DFT results

## ThSbAs (I4/mmm)
PBEsol results
phonon-limited electrical resistivity at 300 K in the lowest-resistivity direction: 12.08 μΩ·cm
maximum-to-minimum directional resistivity ratio: 1.39
phonon contribution to the electrical resistivity at 77 K (Ziman formula): 2.38 μΩ·cm
phonon-limited (1/ρ)(dρ/dT) at T = 300 K: 0.35 % per K
Drude relaxation time at 300 K: 15.4 fs
Drude plasma frequency ω$_p$ from PBEsol: 4.88 eV

## SrNi$_2$Ge (P6$_3$/mmc)
PBEsol results
phonon-limited electrical resistivity at 300 K in the lowest-resistivity direction: 7.71 μΩ·cm
maximum-to-minimum directional resistivity ratio: 13.67
phonon contribution to the electrical resistivity at 77 K (Ziman formula): 1.94 μΩ·cm
phonon-limited (1/ρ)(dρ/dT) at T = 300 K: 0.355 % per K
Drude relaxation time at 300 K: 15.2 fs
Drude plasma frequency ω$_p$ from PBEsol: 5.37 eV

## Na$_4$AlGe (P4/nmm)
r²SCAN results
phonon-limited electrical resistivity at 300 K in the lowest-resistivity direction: 8.63 μΩ·cm
maximum-to-minimum directional resistivity ratio: 21.24
phonon-limited resistivity at 77 K from the Ziman formula (r2SCAN): 2.53 μΩ·cm
r2SCAN phonon-limited TCR at 300 K: 0.348 % per K
electron transport lifetime τ$_{tr}$ at 300 K (Drude model, r2SCAN): 32.7 fs
r2SCAN plasma frequency: 3.44 eV

## ScNbOs2 (Fm-3m)
PBEsol results
phonon-limited electrical resistivity at 300 K in the lowest-resistivity direction: 5.41 μΩ·cm
maximum-to-minimum directional resistivity ratio: 1.00
phonon contribution to the electrical resistivity at 77 K (Ziman formula): 0.69 μΩ·cm
phonon-limited (1/ρ)(dρ/dT) at T = 300 K: 0.38 % per K
Drude relaxation time at 300 K: 76.2 fs
Drude plasma frequency ω$_p$ from PBEsol: 3.44 eV

## SrNiN (P4$_2$/mmc)
PBEsol results
phonon-limited electrical resistivity at 300 K in the lowest-resistivity direction: 3.22 μΩ·cm
maximum-to-minimum directional resistivity ratio: 33.08
phonon contribution to the electrical resistivity at 77 K (Ziman formula): 0.51 μΩ·cm
phonon-limited (1/ρ)(dρ/dT) at T = 300 K: 0.44 % per K
Drude relaxation time at 300 K: 73.3 fs
Drude plasma frequency ω$_p$ from PBEsol: 3.75 eV

## C15 TaV$_2$ (Fd-3m)
PBEsol results
phonon-limited electrical resistivity at 300 K in the lowest-resistivity direction: 80.21 μΩ·cm
maximum-to-minimum directional resistivity ratio: 1.00
phonon contribution to the electrical resistivity at 77 K (Ziman formula): 9.73 μΩ·cm
phonon-limited (1/ρ)(dρ/dT) at T = 300 K: 0.38 % per K
Drude relaxation time at 300 K: 5.0 fs
Drude plasma frequency ω$_p$ from PBEsol: 3.49 eV

## Pd5Tl3Se2 (I4/mmm)
r²SCAN results
phonon-limited electrical resistivity at 300 K in the lowest-resistivity direction: 37.53 μΩ·cm
maximum-to-minimum directional resistivity ratio: 19.44
phonon-limited resistivity at 77 K from the Ziman formula (r2SCAN): 11.11 μΩ·cm
r2SCAN phonon-limited TCR at 300 K: 0.346 % per K
electron transport lifetime τ$_{tr}$ at 300 K (Drude model, r2SCAN): 11.9 fs
r2SCAN plasma frequency: 2.74 eV

## BaPd$_3$Tl$_2$ (P6mm)
r²SCAN results
phonon-limited electrical resistivity at 300 K in the lowest-resistivity direction: 5.62 μΩ·cm
maximum-to-minimum directional resistivity ratio: 6.55
phonon-limited resistivity at 77 K from the Ziman formula (r2SCAN): 2.87 μΩ·cm
r2SCAN phonon-limited TCR at 300 K: 0.34 % per K
electron transport lifetime τ$_{tr}$ at 300 K (Drude model, r2SCAN): 17.8 fs
r2SCAN plasma frequency: 4.62 eV

## delta-hafnium mononitride
r²SCAN results
phonon-limited electrical resistivity at 300 K in the lowest-resistivity direction: 15.65 μΩ·cm
maximum-to-minimum directional resistivity ratio: 1.00
phonon-limited resistivity at 77 K from the Ziman formula (r2SCAN): 2.25 μΩ·cm
r2SCAN phonon-limited TCR at 300 K: 0.399 % per K
electron transport lifetime τ$_{tr}$ at 300 K (Drude model, r2SCAN): 3.6 fs
r2SCAN plasma frequency: 9.32 eV
observed: HfN (Fm-3m): plasma energy 8.09 eV (film, 295 K, Drude-Lorentz fit to published optical spectra)

## RbCo$_2$As$_2$ (I4/mmm)
PBEsol results
phonon-limited electrical resistivity at 300 K in the lowest-resistivity direction: 16.89 μΩ·cm
maximum-to-minimum directional resistivity ratio: 4.88
phonon contribution to the electrical resistivity at 77 K (Ziman formula): 3.61 μΩ·cm
phonon-limited (1/ρ)(dρ/dT) at T = 300 K: 0.364 % per K
Drude relaxation time at 300 K: 21.7 fs
Drude plasma frequency ω$_p$ from PBEsol: 3.13 eV

## Sc2TlN (P63/mmc)
PBEsol results
phonon-limited electrical resistivity at 300 K in the lowest-resistivity direction: 12.66 μΩ·cm
maximum-to-minimum directional resistivity ratio: 7.47
phonon contribution to the electrical resistivity at 77 K (Ziman formula): 2.44 μΩ·cm
phonon-limited (1/ρ)(dρ/dT) at T = 300 K: 0.39 % per K
Drude relaxation time at 300 K: 13.9 fs
Drude plasma frequency ω$_p$ from PBEsol: 4.44 eV

## LiCu$_2$ (P-3m1)
PBEsol results
phonon-limited electrical resistivity at 300 K in the lowest-resistivity direction: 3.18 μΩ·cm
maximum-to-minimum directional resistivity ratio: 3.29
resistivity of a square wire of width 8 nm at 300 K: 8.0 μΩ·cm